First-principles data

PBE gives CGe2Si4Sn (P3m1, No. 156) (31% unlike-species pairs, P3m1 ordering) a volume of 20.3 Å³ per atom.
r2SCAN predicts that Ta3Mo4 (C2/m) has a volume of 16.6 Å³ per atom.
PBEsol gives zinc blende FeN (biaxially strained by +1.2% in the (001) plane) a volume of 9.2 Å³ per atom. Experiment gives unstrained FeN (F-43m) a volume of 9.99 Å³/atom (diffraction).
RPBE predicts that As2In3P (P3m1, No. 156) has a volume of 29.9 Å³ per atom.
SCAN gives Ru2TaTi (Fm-3m, No. 225) a volume of 14.9 Å³ per atom.
r2SCAN gives B20 CoGe (P2_13, No. 198) (pressure: 6 GPa) a volume of 11.6 Å³ per atom.
PBE gives AsLi5 (R32, No. 155) a volume of 16.4 Å³ per atom.
CHGNet 0.3.0 (machine-learned potential) predicts that HfPdSi4 (F222) (at 20 GPa) has a volume of 13.7 Å³ per atom.
PBEsol gives LaAgPb5 (P4/mmm) (+1.5% biaxial strain in the (001) plane) a volume of 28.9 Å³ per atom.
PW91 gives BFe3Ga (Pm-3m, No. 221) (FM) a volume of 11.3 Å³ per atom.
PW91 predicts that GeN2Zn (R3m, No. 160) (biaxially strained by -1.6% in the (0001) plane) has a volume of 11.8 Å³ per atom. As measured, unstrained GeN2Zn (Pna21) has a volume of 11.40 Å³/atom (diffraction).
r2SCAN predicts that AgAl2Cu (Pmm2, No. 25) (under uniaxial strain of +4.5% in the [001] direction) has a volume of 15.1 Å³ per atom.